DFT results

Q: What does PBEsol give for MoWC2 in P-6m2?
A: The phonon-limited resistivity at 300 K is 9.6 μΩ cm.

Q: What does PBEsol give for A15 Mo₃Ge?
A: The phonon-limited resistivity at 300 K is 15.0 μΩ cm.
As measured, it has a resistivity of 33.5 μΩ cm.

Task: estimate the PBEsol result for B11 TiAu in P4/nmm.
Answer: phonon-limited resistivity at 300 K 15.5 μΩ cm

Task: estimate the PBEsol result for hcp Y ((0001) in-plane biaxial strain of +1.5%).
Answer: phonon-limited resistivity at 300 K 45.0 μΩ cm
In the lab, unstrained Y (hcp, P63/mmc) shows a resistivity of 57 μΩ cm (293 K).

Q: What does r²SCAN give for hexagonal TiAl in P-6m2, #187?
A: The phonon-limited resistivity at 300 K is 44.6 μΩ cm.
When TiAl (P4/mmm) is measured, the resistivity is 31 μΩ cm (295 K).

Task: estimate the PBEsol result for hexagonal Ti₂InB in P6₃/mmc, #194 (cell parameters taken from Ti₂InC).
Answer: phonon-limited resistivity at 300 K 19.7 μΩ cm

Q: What does PBEsol give for TiAl3-type TaGa₃ ((001) in-plane biaxial strain of +1.2%)?
A: The phonon-limited resistivity at 300 K is 33.4 μΩ cm.

Task: estimate the r²SCAN result for hexagonal ordered MoAs₀.₅Sb₀.₅ in P-6m2, #187.
Answer: phonon-limited resistivity at 300 K 20.8 μΩ cm

Task: estimate the PBEsol result for cubic NbWMo₂ in Fm-3m, #225.
Answer: phonon-limited resistivity at 300 K 5.0 μΩ cm

Task: estimate the PBEsol result for hexagonal MgB₂ (external pressure of 10 GPa).
Answer: phonon-limited resistivity at 300 K 4.6 μΩ cm
Measurements on MgB2 (AlB2 type, P6/mmm) at ambient pressure find a resistivity of 8 μΩ cm (273 K).

Q: What does PBEsol give for fluorite-type PtAl2 in Fm-3m (on the lattice of PtGa2)?
A: The phonon-limited resistivity at 300 K is 6.9 μΩ cm.

Q: What does r²SCAN give for tetragonal HfVB₂ in P4/mmm, #123?
A: The phonon-limited resistivity at 300 K is 9.9 μΩ cm.

Task: estimate the r²SCAN result for CaCuO2 in P4/mmm.
Answer: phonon-limited resistivity at 300 K 6.5 μΩ cm

Q: What does PBEsol give for AlB2-type YB₂?
A: The phonon-limited resistivity at 300 K is 13.0 μΩ cm.
Experimentally, it has a resistivity of 39 μΩ cm (298 K).

Task: estimate the r²SCAN result for hexagonal ordered Hf₀.₅Zr₀.₅N in P-6m2, #187.
Answer: phonon-limited resistivity at 300 K 19.9 μΩ cm

Task: estimate the r²SCAN result for B2 TiRu in Pm-3m, #221 (external pressure of 3 GPa).
Answer: phonon-limited resistivity at 300 K 5.1 μΩ cm

Task: estimate the PBEsol result for tetragonal Hf₂Au in I4/mmm, #139.
Answer: phonon-limited resistivity at 300 K 26.9 μΩ cm

Task: estimate the PBEsol result for Nb2AlC MAX phase in P63/mmc (at 2 GPa).
Answer: phonon-limited resistivity at 300 K 15.5 μΩ cm
As measured, Nb2AlC (P63/mmc) at ambient pressure has a resistivity of 29 μΩ cm (300 K).

Q: What does r²SCAN give for β-LiAl (uniaxial [111] strain of -3%)?
A: The phonon-limited resistivity at 300 K is 28.6 μΩ cm.
Experimentally, unstrained LiAl (NaTl type, Fd-3m) has a resistivity of 10 μΩ cm (approximate value).

Q: What does r²SCAN give for hexagonal PdSe in P6₃/mmc, #194?
A: The phonon-limited resistivity at 300 K is 42.0 μΩ cm.

Task: estimate the r²SCAN result for rock-salt YS in Fm-3m, #225.
Answer: phonon-limited resistivity at 300 K 25.7 μΩ cm

Task: estimate the r²SCAN result for Au in Fm-3m.
Answer: phonon-limited resistivity at 300 K 2.9 μΩ cm
In the lab, it shows a resistivity of 2.35 μΩ cm (bulk).

Q: What does r²SCAN give for Cu in Fm-3m (+3% uniaxial strain along [111], other dimensions held)?
A: The phonon-limited resistivity at 300 K is 1.9 μΩ cm.
When unstrained Cu (fcc, Fm-3m) is measured, the resistivity is 1.724 μΩ cm.

Task: estimate the PBEsol result for fluorite-type PtGa₂ (+2% biaxial strain in (110), no Poisson relaxation).
Answer: phonon-limited resistivity at 300 K 12.9 μΩ cm
Experimentally, unstrained PtGa2 (Fm-3m) has a resistivity of 19.05 μΩ cm (single crystal, 293 K, four-probe).

Q: What does PBEsol give for MgLa in Pm-3m (on the lattice of MgY) (remark: doubtful)?
A: The phonon-limited resistivity at 300 K is 32.4 μΩ cm.

Q: What does r²SCAN give for rock-salt ZrN in Fm-3m, #225 (external pressure of 5 GPa)?
A: The phonon-limited resistivity at 300 K is 13.4 μΩ cm.
In the lab, ZrN (fcc, Fm-3m) at ambient pressure shows a resistivity of 21 μΩ cm.

Task: estimate the PBEsol result for L12 ScGa₃ in Pm-3m, #221 ((111) in-plane biaxial strain of -0.75%).
Answer: phonon-limited resistivity at 300 K 12.0 μΩ cm

Task: estimate the r²SCAN result for B2 AuZn in Pm-3m, #221 (external pressure of 20 GPa).
Answer: phonon-limited resistivity at 300 K 4.7 μΩ cm
Experimentally, AuZn (Pm-3m) at ambient pressure has a resistivity of 7.9 μΩ cm (298 K).

Task: estimate the PBEsol result for hexagonal CdPd in P-6m2, #187.
Answer: phonon-limited resistivity at 300 K 5.3 μΩ cm

Q: What does r²SCAN give for Re in Fm-3m?
A: The phonon-limited resistivity at 300 K is 12.1 μΩ cm.
As measured, Re (hexagonal, P63/mmc) has a resistivity of 19.3 μΩ cm (298 K).

Q: What does r²SCAN give for B2 W₀.₅Mo₀.₅?
A: The phonon-limited resistivity at 300 K is 6.2 μΩ cm.

Task: estimate the r²SCAN result for AlB2-type HfB2 in P6/mmm.
Answer: phonon-limited resistivity at 300 K 5.0 μΩ cm
Measurements on it find a resistivity of 11 μΩ cm.